Simulation summary

- AgAl4GeSb3 (P-43m): r2SCAN+D4 atomic volume 25.6 Å³ per atom
- Zn4Be3Se7 (R3): r2SCAN+rVV10 atomic volume 20.0 Å³ per atom
- Cr2Si (Pnma): r2SCAN+rVV10 atomic volume 13.1 Å³ per atom
- BaMo2O7 (P-1), no spin: r²SCAN atomic volume 15.4 Å³ per atom
- BaCuCl4 (Cmc21): r2SCAN+rVV10 atomic volume 24.0 Å³ per atom
- Hf2PNS (P3m1): r2SCAN+rVV10 atomic volume 16.6 Å³ per atom
- WMoS8 (P-1): r2SCAN+D4 atomic volume 22.6 Å³ per atom
- Li4AgO3 (Pmmm): r²SCAN atomic volume 9.8 Å³ per atom
- V2GaSn (P4/mmm): r²SCAN atomic volume 16.8 Å³ per atom
- BiRu2O5 (Pnn2): r2SCAN+rVV10 atomic volume 12.2 Å³ per atom
- YCu3O6 (C2/c): r²SCAN atomic volume 11.3 Å³ per atom
- yttrium oxytelluride (P-3m1): r2SCAN+rVV10 atomic volume 18.8 Å³ per atom
- NiSe (P21/c): r²SCAN atomic volume 16.8 Å³ per atom [experiment: NiSe (P63/mmc): volume = 15.51 Å³/atom (diffraction)]
- Li2Fe3O5 (Cmcm): r2SCAN+U atomic volume 9.3 Å³ per atom
- BaPtTe2 (P4/mbm): r²SCAN atomic volume 31.2 Å³ per atom
- Na3MoN3 (Cc): r²SCAN atomic volume 15.4 Å³ per atom